Simulation summary

At the r²SCAN level, Li4Mn5O9 (space group P1) shows a theoretical density of 4.50 g/cm³, an energy above the convex hull of competing phases of 33 meV atom⁻¹, an E_coh per atom of 4.80 eV per atom and a density of states at the Fermi level of 0.07 per eV per atom. At the GGA-PBE level, Ce3BeSi5 (space group P-62m) shows a formation energy from the elements of -0.65 eV per atom. According to r2SCAN+rVV10, KCuO (space group I4/mmm) has a net magnetic moment μ of 0.00 Bohr magnetons per atom. Experiment gives BeP2O6 (P21/c) a volume of 11.51 Å³/atom (diffraction). According to r2SCAN+rVV10, beryllium polyphosphate (space group P4_32_12) has a volume of 11.5 A^3/atom. At the r2SCAN+rVV10 level, Rb2NiO2 (space group I4/mmm) shows a formation energy from the elements of -1.32 eV per atom. According to a fit to the RPA's screening (on r2SCAN's bands), NaAlSiS4 (space group I-4) has a screening wave vector of 1.19 Å⁻¹. At the r²SCAN level, Mn5Fe4Al3 (space group C2/m) shows a net magnetic moment μ of 2.32 Bohr magnetons per atom. At the r²SCAN level, PtAu5In4 (space group P3m1) (no spin) shows a volume of 20.8 A^3/atom. According to r2SCAN+rVV10, K2AgVSe4 (space group Fddd) has a theoretical density of 4.10 g/cm³, an energy above the convex hull of competing phases of -21 meV atom⁻¹ and an E_coh per atom of 3.58 eV per atom. According to r²SCAN, NiPt6Si (space group Fm-3m) has a theoretical density of 18.06 g/cm³, an E_coh per atom of 5.64 eV per atom and a density of states at the Fermi level of 0.79 per eV per atom. At the r²SCAN level, LuIr2In (space group Fm-3m) shows a formation energy from the elements of -0.66 eV per atom. At the r2SCANh level, TiSi2O6 (space group C2) shows a net magnetic moment μ of 0.00 Bohr magnetons per atom.